Simulation summary

Q: What does r2SCAN+U give for NiPdO$_{3}$ (nickel palladium oxide) in R$\bar{3}$?
A: The shear modulus is 85 GPa and the Young's modulus is 222 GPa.

Q: What does DFT (PBEsol) give for InHf$_{6}$N$_{4}$ (indium hafnium nitride) in R$\bar{3}$m?
A: The shear modulus is 114 GPa and the Young's modulus is 288 GPa.

Task: estimate the DFT (r2SCAN) result for Y$_{4}$GaSe$_{3}$ (yttrium gallium selenide) in I4/mmm.
Answer: shear modulus 48 GPa and Young's modulus 119 GPa

Task: estimate the DFT (r2SCAN) result for CaPr2Ni2 in R-3m.
Answer: shear modulus 13 GPa and Young's modulus 35 GPa

Task: estimate the r2SCAN+rVV10 result for Sr$_{2}$PH in P2$_{1}$/c.
Answer: shear modulus 27 GPa and Young's modulus 65 GPa

Task: estimate the DFT (r2SCAN) result for ZnSi$_{8}$S in R3m.
Answer: shear modulus 60 GPa and Young's modulus 147 GPa

Q: What does DFT (r2SCAN) give for NaP3 in C2221?
A: The shear modulus is 6 GPa and the Young's modulus is 16 GPa.

Task: estimate the DFT (r2SCAN) result for the Ni-Cu-Ga-Al compound Ni$_{2}$Cu$_{4}$Ga$_{6}$Al$_{3}$ in P4/mmm.
Answer: shear modulus 49 GPa and Young's modulus 128 GPa

Q: What does r2SCAN+rVV10 give for Bi$_{2}$Ti$_{2}$O$_{7}$ (bismuth pyrotitanate) in P2$_{1}$2$_{1}$2$_{1}$?
A: The shear modulus is 59 GPa and the Young's modulus is 154 GPa.

Task: estimate the DFT (r2SCAN) result for Sr$_{4}$AgHgSnSb in P4/mmm.
Answer: shear modulus 25 GPa and Young's modulus 60 GPa

Q: What does r2SCAN+D4 give for MoTe$_{2}$ (molybdenum(IV) telluride) in C2/m?
A: The shear modulus is 18 GPa and the Young's modulus is 46 GPa.

Task: estimate the DFT (r2SCAN) result for CsSrBiO$_{3}$ (cesium strontium bismuth oxide) in P2$_{1}$3.
Answer: shear modulus 9 GPa and Young's modulus 25 GPa

Task: estimate the DFT (r2SCAN) result for the Pt-Cu compound Pt$_{2}$Cu$_{3}$ in I4/mmm.
Answer: shear modulus 59.1 GPa and Young's modulus 162 GPa

Task: estimate the DFT (r2SCAN) result for Hf3SnO8 in Immm.
Answer: shear modulus 105 GPa and Young's modulus 271 GPa

Task: estimate the r2SCAN+rVV10 result for GaAlN$_{2}$ (gallium aluminum nitride) in Pmn2$_{1}$.
Answer: shear modulus 122 GPa and Young's modulus 306 GPa

Task: estimate the r2SCAN+rVV10 result for Rb4ThSe8 in I-4.
Answer: shear modulus 5 GPa and Young's modulus 13 GPa

Task: estimate the DFT (PBEsol) result for KHg2 in Imma.
Answer: shear modulus 7 GPa and Young's modulus 20 GPa

Task: estimate the DFT (r2SCAN) result for MgHf$_{2}$Co$_{2}$CuSb$_{3}$ in P3m1.
Answer: shear modulus 74 GPa and Young's modulus 184 GPa

Task: estimate the DFT (PBEsol) result for the Zr-Ti-Ir compound Zr$_{3}$Ti$_{2}$Ir$_{3}$ in P6$_{3}$/mcm.
Answer: shear modulus 55 GPa and Young's modulus 149 GPa

Task: estimate the DFT (r2SCAN) result for Mn4FeGe3 in P-31m.
Answer: shear modulus 60 GPa and Young's modulus 152 GPa

Q: What does DFT (r2SCAN) give for ZnBeTe$_{2}$ (zinc beryllium telluride) in P$\bar{4}$m2?
A: The shear modulus is 32 GPa and the Young's modulus is 81 GPa.

Task: estimate the DFT (r2SCAN) result for SrTiN$_{2}$ (strontium titanium nitride) in P4/nmm.
Answer: shear modulus 56.6 GPa and Young's modulus 149 GPa

Q: What does DFT (r2SCAN) give for Tb5P2S3 in Immm?
A: The shear modulus is 63 GPa and the Young's modulus is 155 GPa.

As measured, HfSiO4 (I41/amd) has a Young's modulus of 297 GPa (powder, nanoindentation).
Task: estimate the DFT (r2SCAN) result for reidite-type hafnium(IV) silicate.
Answer: shear modulus 123 GPa and Young's modulus 319 GPa

Q: What does DFT (r2SCAN) give for Ac2MgO4 in I4/mmm?
A: The shear modulus is 75 GPa and the Young's modulus is 188 GPa.

Q: What does r2SCAN+rVV10 give for Y$_{2}$ZnAlSiAsO$_{2}$ in R3m?
A: The shear modulus is 62 GPa and the Young's modulus is 154 GPa.

Q: What does r2SCAN+U give for K$_{2}$NiF$_{5}$ (potassium nickel fluoride) in P2$_{1}$2$_{1}$2$_{1}$?
A: The shear modulus is 23 GPa and the Young's modulus is 57 GPa.

Task: estimate the r2SCAN+rVV10 result for K$_{2}$AgInP$_{2}$ (potassium silver indium phosphide) in Ibam.
Answer: shear modulus 18 GPa and Young's modulus 45 GPa

Measurements on Li2O (Fm-3m) find a Young's modulus of 140 GPa (ceramic).
Q: What does DFT (r2SCAN) give for Li$_{2}$O (dilithium oxide) in I4$_{1}$/amd?
A: The shear modulus is 18 GPa and the Young's modulus is 49 GPa.

Q: What does DFT (r2SCAN) give for Lu$_{3}$B$_{3}$N in P$\bar{3}$m1?
A: The shear modulus is 108 GPa and the Young's modulus is 261 GPa.

Task: estimate the DFT (r2SCAN) result for MgTiNb2O8 in P2 (no spin).
Answer: shear modulus 74.4 GPa and Young's modulus 196 GPa

Q: What does DFT (r2SCAN) give for GeSiO$_{4}$ in C222$_{1}$?
A: The shear modulus is 33 GPa and the Young's modulus is 63 GPa.